Calculated properties

* W3NbSe2Te6 (space group Pm): PBE+D3(BJ) ΔH_f -0.3 eV atom⁻¹
* HfTiPtSe₆ (space group P3m1): r2SCAN+rVV10 (remark: doubtful: it includes the strain energy of another functional's geometry) ΔH_f -1.1 eV atom⁻¹
* CdMgSeTe (space group P4/mmm): DFT (PBEsol) ΔH_f -0.7 eV atom⁻¹
* FeB-type HfSi (space group Pnma), +1% uniaxial strain along [100], other dimensions held: DFT (PBE) near-Fermi-level density of states (DOS, window half-width ≈ 0.2 eV) 0.227 states/eV per atom, elastic strain energy 1.242 meV/atom, stress along the uniaxial loading direction (positive for tension) 2.353 GPa
* open-framework Si (Si24) (space group Cmcm), at 8 GPa: DFT (PBE) calculated E_g 0.4 eV [expt.: Si (Si24, Cmcm) at ambient pressure: band gap = 1.35 eV (quasi-direct)]
* YTaO₄ (yttrium tantalate) (space group C2/m), -3% uniaxial strain along [100]: HSE06@PBE calculated E_g (direct) 6.050 eV [expt.: unstrained YTaO4 (C2/c): band gap = 5.0 eV (transmittance)]
* Sb₄Al₂P₃As₃ (space group P3m1), at 2 GPa: PBE+D3(BJ) atomic volume 26 Å3/atom
* EuNi3Ga2 (space group P6/mmm): PBE+U ΔH_f -0.4 eV atom⁻¹
* rock-salt RbBr (space group Fm-3m): DFT (PBE) calculated E_g 4.2 eV [expt.: band gap = 7.4 eV (rocksalt)]
* ordered Ge₀.₅Si₀.₅O₂ (space group P6₃), +3% uniaxial strain along [0001]: DFT (PBEsol) atomic volume 17 Å3/atom
* NaTaO₃ (sodium tantalum oxide) (space group R3c): DFT-LDA (remark: doubtful) atomic volume 11 Å3/atom [expt.: NaTaO3 (Pnma): volume = 11.74 Å³/atom (diffraction)]
* WReS2Se2 (space group P3m1): DFT (PBE) near-Fermi-level density of states (DOS, window half-width ≈ 0.4 eV) 0.449 states/eV per atom, spin polarization near E_F 6.23 %, maximum local spin moment 0.275 Bohr magnetons
* gamma-tin(II) fluoride, +2% biaxial strain in the (001) plane, other dimensions held: LAK elastic strain energy 1.344 meV/atom, average in-plane stress (tensile positive) 1.023 GPa
* BaSrZr₂O₆ (space group P4/mmm), +1.5% biaxial strain in the (001) plane, other dimensions held: PBE0@PBE calculated E_g 5.7 eV
* zinc blende indium(III) phosphide (space group F-43m), +2% biaxial strain in the (001) plane: PET-OMat-S (machine-learned potential) elastic strain energy 5.183 meV/atom, average in-plane stress (tensile positive) 1.569 GPa
* LiRhPdBi (space group F-43m): PW91 near-Fermi-level density of states (DOS, window half-width ≈ 0.2 eV) 0.724 states/eV per atom, Fermi velocity averaged over the Fermi surface 4.204 10⁵ m/s
* BaFe₂PSb (space group I4mm): DFT (PBEsol) atomic volume 20 Å3/atom
* Cu6GeGa (space group Pmm2): SevenNet-l3i5 (machine-learned potential) lowest optical-branch frequency at the BZ center (negative for an imaginary mode) 80.41 1/cm
* InBN₂ (space group Cm): DFT-LDA (remark: doubtful: it includes the strain energy of another functional's geometry) ΔH_f -0.4 eV atom⁻¹
* TiAl (space group P-6m2): AM05 atomic volume 16 Å3/atom
* beta-NiMn: DFT (PBE) ΔH_f 0.0 eV atom⁻¹
* Mg₁₀TlGa (space group C2), -4.5% biaxial strain in the (001) plane, other dimensions held: DFT (PBE) near-Fermi-level density of states (DOS, window half-width ≈ 0.4 eV) 0.371 states/eV per atom, elastic strain energy 27.79 meV/atom, average in-plane stress (tensile positive) -4.848 GPa
* KScZr2O6 (space group Pmm2): r2SCAN meta-GGA atomic volume 14 Å3/atom
* K₄BePAs (space group R3m), +3.38% shear strain between [1-100] and [0001]: PBE+D3(BJ) calculated E_g 0.8 eV